Computed values

| Crystal | Symmetry | Case | Theory | Volume [A^3/atom] | measured |
|---|---|---|---|---|---|
| orthorhombic strontium iridium oxide (SrIr2O5) | Cmcm, #63 | - | r2SCAN meta-GGA | 12.8 | - |
| orthorhombic tantalum tungsten nitride (TaW2N5) | Pbca, #61 | - | r2SCAN meta-GGA | 10.6 | - |
| LaTbMgAl | F-43m | - | r2SCAN meta-GGA | 27.1 | - |
| triclinic cesium lead tin sulfide (Cs8Pb3Sn2S4) | P1, #1 | - | r²SCAN+rVV10 | 42.3 | - |
| orthorhombic niobium germanide (NbGe6) | Cmcm, #63 | - | r2SCAN meta-GGA | 20.2 | - |
| rhombohedral Pd4Ge3Te5 | R3, #146 | - | r²SCAN+rVV10 | 21.7 | - |
| orthorhombic IrO(AsO4) | Pnna, #52 | - | r²SCAN+rVV10 | 15.6 | - |
| MnAs | P213 | no spin | r2SCAN meta-GGA | 13.0 | MnAs (Pnma): volume 16.73 Å³/atom (diffraction) |